First-principles data

[GGA-PBEsol] monoclinic LiRuO₃ in C2/m, no. 12, N dopant on an O site (site 2 of 2), 16.7% N: DOS within ~0.4 eV of EF = 0.469 states/eV per atom
[r²SCAN] hexagonal Y₂CuAl₃ in P6₃/mmc, no. 194: unit-cell edge length a = 5.542 Å, unit-cell edge length c = 8.671 Å, ρ = 4.641 g/cm3, average nearest-neighbour interatomic distance = 2.847 Å, smallest interatomic separation = 2.695 Å
[LDA] tetragonal ScGeO in P4/nmm, no. 129, Cl dopant on an O site, 1 in 8: DOS within ~0.4 eV of EF = 0.217 states/eV per atom
[MACE-MPA-0 (machine-learned potential)] monoclinic Ag₅Al₇ in P2/m, no. 10, neutral antisite Ag on the Al sublattice (next to 2 Ag and 10 Al), 24-atom cell, Al-rich: formation energy E_f = 0.06 eV
[PBEsol+SOC] rhombohedral GeS (germanium monosulfide) in R3m, no. 160, (112̄0) surface plane, 11.3 Å film: E_vac − E_VBM = 4.88 eV [experiment: GeS (orthorhombic layered, Pnma): ionisation energy = 5.74 eV (XPS)]
[HSE06] tetragonal CoNi₂Cu₂Al₅ in P4mm, no. 99: calculated Eg = 0.00 eV
[r²SCAN+rVV10] hexagonal GaB₅N₆ in P6̄2m, no. 189: arithmetic mean of the Voigt and Reuss shear moduli = 84.53 GPa, aggregate Young's modulus Y (VRH) = 210.9 GPa, Poisson's ratio νH in the Hill approximation = 0.247
[LDA] 6H-BaRuO3 in P63/mmc: DOS within ~0.4 eV of EF = 0.668 states/eV per atom